* CaPdIn (Pnma): r²SCAN enthalpy of formation -0.77 eV/atom
* 4H-SnS2 (P6_3mc), point defect Ga_Sn: the study of a defect (r2SCAN+rVV10, against HSE06's band edges, with one trapped carrier's self-interaction removed) defect formation energy E_f (E_F at midgap, most favorable chemical potentials) 1.10 eV
* YGa2 (P6/mmm), (11-22) face: r2SCAN+rVV10 workfunction 4.08 eV
* ZnGaPS (Pmn2_1): r²SCAN calculated band gap 2.37 eV
* Hg8Cd3OsTe8S4 (Cm): r2SCAN+rVV10 K_0 33 GPa
* Ba2UO5 (C2/c): r²SCAN D_calc 6.73 g/cm^3, decomposition energy (negative if stable) -26 meV/atom, cohesion energy 6.34 eV/atom
* Co5Ru11 (P4/mmm): r²SCAN minimum swap energy ΔE_swap over pairs of unlike atoms -0.28 eV
* Ba5As2O2 (Ima2): HSE06 calculated E_g (direct) 1.82 eV
* MgP2 (Pna2_1): r2SCAN+rVV10 D_calc 2.08 g/cm^3, decomposition energy (negative if stable) 78 meV/atom, cohesion energy 3.43 eV/atom
* beta-MoB: r2SCAN+rVV10 volume 10.2 Å³ per atom [experimental value: MoB (I41/amd): volume = 10.23 Å³/atom (diffraction)]
* In2Te (P-3m1), (01-12) face: r2SCAN+rVV10 workfunction 3.80 eV
* BaMg(CO3)2 (R-3c): HSE06 magnetic moment 0.00 Bohr magnetons per atom